Computed values

compound & space group & system & theory & remark & cell volume per atom [Å³/atom] & measured \\
\hline
Ag$_{4}$O$_{3}$ & I4$_{1}$/amd, no. 141 & - & DFT (PBEsol) & - & 15.8 & - \\
1T-VTe2 & P-3m1 & - & DFT-LDA & doubtful & 23.8 & VTe2 (C2/m): volume = 24.47 Å³/atom (diffraction) \\
Ga$_{3}$AlSb$_{2}$As$_{2}$ & Fmm2, no. 42 & - & DFT (PBEsol) & - & 25.6 & - \\
Sr$_{2}$CaAg & P4mm, no. 99 & - & SevenNet-0 (machine-learned potential) & - & 39.1 & - \\
Nb$_{2}$WAl & P4/mmm, no. 123 & - & optB88-vdW & - & 17.2 & - \\
Sr$_{4}$Zn & I4/mmm, no. 139 & - & DFT (PBEsol) & - & 41.8 & - \\
AgZr$_{3}$ & P-6m2, no. 187 & - & r2SCAN meta-GGA & - & 21.9 & AgZr3 (P4/mmm): volume = 20.78 Å³/atom (diffraction) \\
PtPd$_{2}$Cd & P4/mmm, no. 123 & - & r2SCAN meta-GGA & - & 16.0 & - \\
Ba2SrLa3Ca6 & I4mm & - & DFT (PBEsol) & - & 42.5 & - \\
Sn$_{3}$Ge$_{3}$S$_{2}$Se$_{2}$Te$_{2}$ & Cm, no. 8 & - & HSE06 hybrid DFT & doubtful: it relaxed to a cell whose proportions differ from the given one's by over 8% & 27.5 & - \\
RbAgBr$_{2}$ & P4/nmm, no. 129 & - & DFT (PBEsol) & - & 32.7 & - \\
NbTaAl$_{2}$ & Cmmm, no. 65 & - & SCAN & - & 16.5 & - \\
CsCaP & P4/nmm, no. 129 & under an applied pressure of 4 GPa & MS-PBEl & - & 31.8 & - \\
WMoSn & I4/mmm, no. 139 & - & OFR2 & - & 18.5 & - \\
Cd$_{2}$Si$_{2}$PSb$_{3}$ & C2, no. 5 & - & WC & - & 27.3 & - \\
Ge$_{3}$Si$_{3}$C$_{2}$ & Pmm2, no. 25 & - & DFT-LDA & - & 15.5 & - \\
BaAuGe2 & R-3m & - & MS2 & - & 24.3 & - \\
antiperovskite Cr$_{3}$PtN & - & - & SevenNet-0 (machine-learned potential) & not the ground state & 11.3 & - \\
HgSnS & Pmn2$_{1}$, no. 31 & - & r2SCAN meta-GGA & - & 29.2 & - \\
TiNbTaN$_{3}$ & Cm, no. 8 & - & r2SCAN meta-GGA & - & 10.5 & - \\
Ba$_{3}$PdAs$_{4}$ & Immm, no. 71 & - & PET-OMAD-S (machine-learned potential) & - & 29.4 & - \\
Au$_{2}$CdSnS$_{3}$Te & Cm, no. 8 & - & r2SCAN meta-GGA & - & 26.6 & - \\
Cu3N & Pm-3m & - & AM05 & - & 13.4 & volume = 13.87 Å³/atom (diffraction) \\
Sc$_{2}$Ni$_{2}$Si & Immm, no. 71 & biaxially strained by -1.5% in the (001) plane & DFT (PBEsol) & - & 14.8 & - \\
CaLuRh$_{2}$ & P4/mmm, no. 123 & - & PET-OMat-S (machine-learned potential) & - & 19.5 & - \\
Sc$_{4}$Se$_{5}$S & Pm, no. 6 & - & r2SCAN meta-GGA & - & 24.3 & - \\
CsCo$_{2}$P$_{2}$ & I4/mmm, no. 139 & - & GAM & - & 20.4 & - \\
TiMoGe$_{2}$Si$_{2}$ & F222, no. 22 & - & HSE06 hybrid DFT & - & 14.4 & - \\
In$_{2}$Al$_{2}$N$_{3}$As & Pmm2, no. 25 & - & DFT (PBEsol) & - & 15.3 & - \\
Ca$_{4}$MgTe$_{5}$ & Immm, no. 71 & - & r2SCAN meta-GGA & - & 31.3 & - \\
LiScAlBiO6 & R3 & -3% uniaxial strain along [1-100] & PET-OMat-S (machine-learned potential) & - & 11.2 & - \\
Ti$_{3}$Pd$_{5}$ & P4/mmm, no. 123 & biaxially strained by +1.6% in the (110) plane & HSE12s & - & 15.5 & - \\